## alpha-quartz BeF2 in P3121
DFT-r2SCAN results
atomic volume: 10.5 Å³/atom
measured: volume 11.21 Å³/atom (100 K, diffraction)

## Ge2BiSb3Te8 in Pm, no. 6
DFT-r2SCAN results
a: 7.375 angstrom
b-axis lattice constant: 4.299 angstrom
cell parameter along the c axis: 14.25 angstrom
mass per unit volume: 6.515 g/cm3
average nearest-neighbor distance ⟨d_NN⟩: 2.881 angstrom
β angle of the conventional unit cell: 101.0 °

## InGa4P2Bi3 in R3m, no. 160
DFT-PBEsol results
ΔH_f: -0.02 eV atom⁻¹

## BaSc2TiO6 in R32, no. 155
DFT-r2SCAN results
remark: doubtful
m_h* (harmonic average over directions): 1.653 mₑ